According to optB88-vdW, orthorhombic Nb2TiZr3Ge4 (Amm2, #38) has a theoretical energy band gap of 0.00 eV.

According to PET-OMAD-S (machine-learned potential), Cu3AgCd2Si2S8 (C2) (remark: without LO-TO splitting) has a highest-frequency Γ mode without LO–TO splitting of 516 1/cm.

According to DFT-HSE06, tetragonal SnInNiPd (P4mm, #99) (-1.2% strain applied along the [001] axis) has a theoretical energy band gap of 0.00 eV.

At the DFT-r2SCAN level, Na2CuSnCl6 (R3) (at 0.5 GPa) shows a density of states within about 0.2 eV of the Fermi energy of 0.205 states/eV per atom.

According to r²SCAN+rVV10, hexagonal PbO (P6_3mc, #186) has an elastic stiffness constant C11 of 58.15 GPa, an elastic stiffness constant C12 of 58.09 GPa, an elastic stiffness constant C13 of 16.07 GPa, an elastic stiffness constant C33 of 31.23 GPa and an elastic stiffness constant C44 of 11.46 GPa.

According to MACE-MPA-0 (machine-learned potential), Zr4PtCu (I422) (-2% biaxial strain in the (100) plane) has an average volume per atom of 19.8 Å³/atom.

According to PET-OMAD-S (machine-learned potential), tetragonal PtIr (I4_1/amd, #141) has a Voigt–Reuss–Hill shear modulus of 146.4 GPa, an E_Hill of 377.0 GPa, an elastic stiffness constant C11 of 461.3 GPa, an elastic stiffness constant C12 of 218.6 GPa, an elastic stiffness constant C13 of 208.6 GPa and an elastic stiffness constant C33 of 468.0 GPa.

According to DFT-PBEsol, tetragonal Mn4WNb5 (P4/mmm, #123) has a theoretical energy band gap of 0.00 eV.

At the PET-OMat-S (machine-learned potential) level, monoclinic TiLi2Na2S2O2 (C2/m, #12) shows an average volume per atom of 14.1 Å³/atom.

According to DFT-PBEsol, FeIrZn4 (C2/m) has a mean distance d_avg of the 14 nearest atoms from the Fe site of 2.716 Å.

According to DFT-HSE06, hexagonal AuLuSi (P-6m2, #187) has a density of states within about 0.2 eV of the Fermi energy of 0.163 states/eV per atom.

At the DFT-r2SCAN level, monoclinic Ni2Pd2PtFe2 (C2/m, #12) shows a net magnetic moment μ of 1.27 μB per atom.

At the DFT-r2SCAN level, orthorhombic Nb3BC3 (Imm2, #44) shows an enthalpy of formation of -0.25 eV per atom.

At the DFT-r2SCAN level, orthorhombic HfBa2S4 (Pbam, #55) shows an average volume per atom of 27.6 Å³/atom.

According to MS0, orthorhombic Sb2Te3 (Fdd2, #43) has a theoretical energy band gap of 0.00 eV. When Sb2Te3 (phase not stated) is measured, the band gap is 0.3 eV (approximate value, p-type).

At the DFT (LDA) level, PuSe (Pm-3m) (remark: without LO-TO splitting) shows a highest-frequency Γ mode without LO–TO splitting of 137 1/cm.

At the DFT-r2SCAN level, Cu5SnPb (P4/mmm) shows an average volume per atom of 16.1 Å³/atom.

At the r²SCAN+rVV10 level, monoclinic SnAl2GaRhSc3Ge (Pm, #6) shows a theoretical energy band gap of 0.00 eV.

According to PET-OMat-S (machine-learned potential), NiPd5In4 (C2/m) has an enthalpy of formation of -0.29 eV per atom.

At the SevenNet-0 (machine-learned potential) level, monoclinic HgSn2Pb2S5 (Cm, #8) (ordered Cm structure with 14% unlike-atom pairs) shows an average volume per atom of 26.6 Å³/atom.

According to LAK, monoclinic AgYS2 (C2/m, #12) has an enthalpy of formation of -1.63 eV per atom.

At the DFT-PBEsol level, hexagonal GaNiCr4C2 (P-6m2, #187) shows an enthalpy of formation of -0.09 eV per atom.

At the HSE12s level, trigonal SnAgSb (P3m1, #156) (+0.5% biaxial strain parallel to (0001)) shows a density of states within about 0.2 eV of the Fermi energy of 0.365 states/eV per atom and a mean magnitude of the group velocity on the Fermi surface of 8.944 10⁵ m/s.

At the WC level, trigonal SnMgF6 (P312, #149) shows an enthalpy of formation of -2.88 eV per atom.

According to DFT-PBEsol, hexagonal AlTaTi (P6_3/mmc, #194) has a theoretical energy band gap of 0.00 eV.

At the DFT-r2SCAN level, orthorhombic GeSi2O6 (C222, #21) (+0.8% biaxial strain parallel to (001)) shows a cell length a of 5.160 Å, a cell parameter along the b axis of 9.097 Å, a unit-cell edge length c of 5.602 Å, a density of 2.839 g/cm³, a mean NN distance of 1.625 Å and a minimum distance from Si to its nearest neighbors of 1.609 Å.

According to DFT-r2SCAN, rhombohedral ordered ZnS0.6Se0.4 (R3m, #160) (-2.25% strain applied along the [0001] axis) has an average volume per atom of 20.5 Å³/atom.

At the DFT-r2SCAN level, rhombohedral NiCoW2Si2 (R-3m, #166) (at the lattice parameters of Ta2CoNiSi2) shows a mean NN distance of 2.427 Å and a mean distance d_avg of the 10 nearest atoms from the W site of 2.705 Å.

At the DFT (LDA) level, cubic ZnFeMnW (F-43m, #216) (at the lattice parameters of WMnFeAl) shows a density of states within about 0.2 eV of the Fermi energy of 1.072 states/eV per atom, a mean magnitude of the group velocity on the Fermi surface of 1.833 10⁵ m/s, a spin polarisation in the vicinity of the Fermi level of -50.60 % and a largest single-site spin moment (m_max) of 0.450 μB.

At the r²SCAN+rVV10 level, triclinic C18H4F4N4S4 (P-1, #2) shows an average volume per atom of 11.8 Å³/atom. As measured, it has a volume of 12.15 Å³/atom (93 K, diffraction).

At the r²SCAN+D3(BJ) level, rhombohedral IrAg2I6 (R-3, #148) shows a compression modulus of 21 GPa.

According to PBEsol+D3(BJ), Pb2Mg6Se4Te3S (Fmm2) (-2% biaxial strain in the (001) plane) has an electron band mass of 0.38 m_0.